Simulation summary

compound; space group; case; functional; remark; theoretical band gap [eV]; observed
Ca2ZnP2; I4/mmm; -; PBEsol+D3(BJ); doubtful: the gap is so narrow that the bands may be crossed or inverted; 0.02; -
sphalerite-type cadmium telluride; -; +3% uniaxial strain along [001], other dimensions held; PBE; -; 0.45; unstrained CdTe (cubic, F-43m): band gap 1.44 eV (direct)
InAlN2; P3m1, No. 156; -; GLLB-SC; -; 2.03; Al0.5In0.5N (alloy, wurtzite, P63mc): optical gap 2.56 eV (film, sputtered on sapphire, degenerate n-type 10^20-10^21 cm-3, Burstein-Moss shifted)
B3 zinc oxide; -; -0.75% biaxial strain in the (001) plane; GW (G0W0 from PBE); -; 1.79; unstrained ZnO (zinc blende, F-43m): band gap 3.27 eV
AgGaS2; I-42d; on the lattice of AgInS2; PBE; -; 0.53; unstrained AgGaS2 (I-42d): band gap 2.73 eV
Janus SnSSe; -; +3% biaxial strain in the (0001) plane; HSE06; -; 1.19; SnSSe (alloy, P-3m1): band gap 1.59 eV (nanostructure, diffuse reflectance)
NaGe2; P-3m1, No. 164; on the lattice of SrGe2; PBEsol; -; 0.00; -
akimotoite (magnesium metasilicate); R-3, No. 148; -; PBEsol; -; 6.02; MgSiO3 (enstatite, Pbca): band gap 8.8 eV (300 K, normal-incidence specular reflectance)
wurtzite boron nitride; -; at 10 GPa; GW (G0W0 from PBEsol); -; 6.71; BN (phase not stated) at ambient pressure: band gap 6.0 eV
hexagonal La2O3; P-3m1; -; PBE; -; 3.86; band gap 5.34 eV (optical spectra)
beta-lanthanum; -; +2% biaxial strain in the (001) plane; r²SCAN; -; 0.00; unstrained La (Fm-3m): band gap 0 eV (a metal, no gap)
Sc2AlN3; P-3m1, No. 164; -; HSE06; -; 1.43; -
PdTe (palladium monotelluride); P63/mmc, No. 194; on the lattice of ScTe; AM05; -; 0.00; unstrained PdTe (P63/mmc): band gap 0 eV (a metal, no gap)
rock salt lead telluride; Fm-3m, No. 225; -; PBE; -; 0.89; band gap 0.19 eV (rock salt, 4 K, earlier experiment)
Cd2ZnGe; F-43m, No. 216; -; PBEsol+D3(BJ); -; 0.00; -
defect chalcopyrite cadmium gallium selenide; -; on the lattice of CdAl2Se4; PBEsol; -; 1.36; unstrained CdGa2Se4 (defect chalcopyrite, I-4): band gap 2.43 eV (298 K)